DFT results

CuGe$_{7}$Sc$_{16}$Se$_{32}$ (space group P$\bar{4}$3m) / HSEsol / average volume per atom 24.6 Å³ per atom
rock-salt SnSe (space group Fm-3m) / r2SCAN+rVV10 / average volume per atom 26.7 Å³ per atom; vs measured: volume 27.27 Å³/atom (diffraction)
GeO$_{6}$Sn$_{2}$ (space group P4$_{2}$/mnm) / r2SCAN+rVV10 / average volume per atom 11.0 Å³ per atom
Gd3Zn11 (space group Immm) / DFT-r2SCAN / average volume per atom 17.7 Å³ per atom; vs measured: volume 18.25 Å³/atom (diffraction)
NZnZr$_{3}$ (space group Cmcm) / DFT-PBEsol / average volume per atom 16.6 Å³ per atom
Be$_{2}$GeP$_{4}$Si (space group I$\bar{4}$) / DFT-r2SCAN / average volume per atom 17.1 Å³ per atom
AsGe$_{16}$LiO$_{48}$Zn$_{14}$ (space group R3), spin-restricted / r2SCANh / average volume per atom 9.8 Å³ per atom
YFe10Si2 (space group Immm) / DFT-r2SCAN / average volume per atom 12.9 Å³ per atom
GaPtV$_{6}$ (space group Pm$\bar{3}$) / r2SCAN+rVV10 / average volume per atom 13.5 Å³ per atom
Au$_{3}$Ga$_{2}$Sr$_{2}$ (space group Cmcm) / DFT-r2SCAN / average volume per atom 23.3 Å³ per atom
Ca$_{4}$N$_{2}$S (space group Pnma) / DFT-r2SCAN / average volume per atom 18.6 Å³ per atom
SSiY$_{2}$ (space group I4$_{1}$/amd) / DFT-r2SCAN / average volume per atom 23.3 Å³ per atom